{"compound": "orthorhombic AgRb2S4V", "space_group": "Fddd", "method": "r2SCANh", "lattice constant a [Å]": 5.833, "b [Å]": 13.480, "unit-cell parameter c [Å]": 23.277, "measured": "a = 5.82, b = 13.359, c = 23.184 Å (diffraction, on the paper's own axes)"}
{"compound": "orthorhombic ClFeO", "space_group": "Pmmn", "method": "vdW-DF2", "lattice constant a [Å]": 3.485, "b [Å]": 3.697, "unit-cell parameter c [Å]": 8.064, "measured": "a = 3.302, b = 3.78, c = 7.917 Å (diffraction, on the paper's own axes)"}
{"compound": "orthorhombic I2O6Pd", "space_group": "Pbca", "method": "RPBE", "remark": "it relaxed far from the starting structure", "theoretical minimum direct band gap [eV]": 1.35}
{"compound": "t-Te", "method": "SCAN", "lattice constant a [Å]": 4.434, "unit-cell parameter c [Å]": 5.932, "measured": "a = 4.45, c = 5.9 Å (hexagonal)"}